Simulation summary

According to PBE+D3, a nanosheet of TlGaSeTe in P-3m1, no. 164 (1L) (remark: doubtful) has a WF of 4.68 eV. According to HSE06@PBE, InAlPAs(010) in Cc, no. 9 (8.2 Å thin film) has an ionization potential of 5.71 eV. According to WC, SnGe2STe2 in Cm has a calculated E_gap of 0.60 eV. According to PBE, a neutral Sn-on-Ge antisite in SnGe in F-43m (32-atom cell, Sn-rich) has a formation energy E_f of 0.14 eV. At the SevenNet-l3i5 (machine-learned potential) level, the (110) surface of Pt2Pd3 in Immm (9.1 Å film) shows a surface formation energy of 1.14 J m⁻². According to PBEsol, ZnO(10-10) (8.4 Å thin film) has a calculated smallest valence-to-conduction band gap at the same k-point of 1.005 eV. When bulk ZnO (wurtzite, P63mc) is measured, the band gap is 3.37 eV (bulk). At the HSE06@PBE level, BiSbSe₃(100) in Pnma, no. 62 (5.8 Å thin film) shows an ionization potential of 5.59 eV. At the PBEsol level, Pb6S3Se2Te in C2/m shows a smallest interatomic separation of 2.918 Å. At the PBEsol level, a neutral As-on-Mn antisite in LiMnAs in P4/nmm (24-atom cell, from the pure elements) shows a formation energy E_f of 1.66 eV. At the PBE level, the (111) surface of Fe in Fm-3m (7.9 Å film) (remark: doubtful) shows a surface formation energy of 2.79 J m⁻². When Fe (δ, Im-3m) is measured, the mean surface energy is 2.08 J/m² (polycrystal). According to LDA, TaZrTe₄ in P2/m, no. 10 has a mean density of states in a window of roughly ±0.4 eV centred on E_F of 0.515 states/eV per atom. According to MACE-MPA-0 (machine-learned potential), a neutral aluminum-on-gallium antisite defect (4-fold site) in InGa₂AlO₆ in Cm, no. 8 (vs. pure elements, 30 atoms/cell) has a formation energy E_f of -2.50 eV. At the PBE level, Zn₂GeSnN₄ in Pc, no. 7 shows a mean nearest-neighbour (NN) distance of tin for a coordination number of 4 of 2.069 Å. According to HSE06@PBE, the (10-10) surface of Ge3Si in P63mc (6.9 Å film, hydrogen-capped) has a CBM depth below vacuum of 3.22 eV. At the PBEsol level, a cobalt dopant on a platinum site in K₂PtC₂ in P-3m1, no. 164 (1-in-6 replacement) (remark: doubtful) shows a substitution energy of 2.25 eV. According to PBE, a neutral zinc-on-titanium antisite defect in TiZnGa₂ in P4/mmm, no. 123 (vs. pure elements, 32 atoms/cell) has a formation energy E_f of 2.58 eV. At the PBE level, Sc substituting for Lu in LuNi2 Laves phase in Fd-3m (12.5% Sc) shows a length of lattice vector a of 7.071 Å, an average distance from the impurity site to the 16 nearest atoms of 2.945 Å and a ΔV_atom/V_atom of -0.876 %. According to RPBE+D3, a sulfur dopant on an arsenic site (next to 3 Al and 1 Ga) in Ga₃Al₂P₃As₂ in Cm, no. 8 (1-in-6 replacement) (remark: doubtful: it includes the strain energy of another functional's geometry) has a substitution energy of 0.16 eV. According to PBEsol, Ba₂Mg(101) in I4/mcm, no. 140 (14.0 Å thin film) has a WF of 2.52 eV. At the r²SCAN level, RuAl₂ in I4/mmm, no. 139 shows a formation enthalpy of -0.76 eV per atom. According to PBEsol, MnFe₂(10-10) in P-3m1, no. 164 (13.6 Å thin film) has a mean nearest-neighbour distance of 2.358 Å, a distance between the top and bottom atomic planes of the slab of 12.52 Å and a smallest interatomic separation of 2.250 Å. According to PBE, a nanosheet of TiCl₃ has a largest local magnetic moment (spin contribution) of 0.753 Bohr magnetons. At the PET-OMAD-S (machine-learned potential) level, an indium dopant on a zinc site in Li₂Pd₄ZnSn in R-3m, no. 166 (1-in-4 replacement) shows a substitution energy of -0.15 eV. At the LDA level, α-MoTe₂ shows an electron effective mass of 0.49 m_0. At the HSE06@PBE level, K₃NaTeSeO₆ in P3, no. 143 shows a calculated E_gap of 5.21 eV. According to PBEsol, Sn substituting for In in In2Ga4P3Sb3 in Pmm2 (1 in 4) has a substitution energy of 0.65 eV. According to PBEsol, ZnGeN₂ in R3m, no. 160 has an atomic volume of 11.5 Å^3/atom. In the lab, ZnGeN2 (Pna21) shows a volume of 11.40 Å³/atom (diffraction). According to r²SCAN, a nanosheet of MoReSe₄ in Cm, no. 8 (1L) (remark: doubtful: it includes the strain energy of another functional's geometry) has a formation enthalpy of -0.43 eV per atom. According to PBE+D4, BiSb3SeTe5 in Cm (remark: doubtful: it includes the strain energy of another functional's geometry) has a formation enthalpy of -0.17 eV per atom. At the LDA level, a neutral arsenic-site vacancy (site 2 of 3) in Al₂AsSb in P3m1, no. 156 (vs. pure elements, 48 atoms/cell) (remark: doubtful: it includes the strain energy of another functional's geometry) shows a formation energy E_f of 3.75 eV. According to revPBE, an indium dopant on a cadmium site in CdZnSeTe in R3m, no. 160 (1-in-7 replacement) (remark: doubtful: it includes the strain energy of another functional's geometry) has a substitution energy of 0.80 eV. According to PBE+D3, the (001) surface of CsGaS2-mC16 in C2/c (8.3 Å film) has a calculated E_gap of 2.70 eV.